At the DFT-PBEsol level, RbLaTiO₄ (I4mm) ((100) in-plane biaxial strain of -1.6%) shows a unit-cell parameter c of 16.49 Å, a theoretical density of 5.040 g/cm3, a mean nearest-neighbor separation of 2.167 Å, a minimum distance from Ti to its nearest neighbors of 1.731 Å, a distance from Ti to its farthest first-shell neighbor of 1.939 Å and a perpendicular strain ε_⊥ along the (100) normal of 0.822 %.

According to DFT-PBEsol, Ga2PAs (Pm) has a heat of formation of -0.4 eV per atom.

At the HSEsol level, ordered AlP₀.₆As₀.₄ (R3m) (constrained to the Ga₅P₃As₂ lattice) shows a calculated energy band gap of 2.0 eV.

At the DFT-PBEsol level, W₄Re (R3̄m) shows a N(E) within ~0.2 eV of E_F of 0.656 states/eV per atom.

According to PBEsol0, 2H-WSe₂ (P6₃/mmc) (at 1.5 GPa) has a calculated smallest direct gap of 2.920 eV. When WSe2 (P63/mmc) at ambient pressure is measured, the smallest direct gap is 1.62 eV (300 K, piezoreflectance).

According to rev-vdW-DF2, AlTiGeN (P-6m2) (at 6 GPa) has a ΔV/V of -9.797 %.

At the EAM (force field) level, TiFePt₃Ni₃ (P4̄m2) shows a lowest zone-center optical phonon frequency (negative if imaginary) of 90.61 cm⁻¹.

At the DFT-PBEsol level, Sb₂RuAlO₆ (C2/m) shows a heat of formation of -1.4 eV per atom.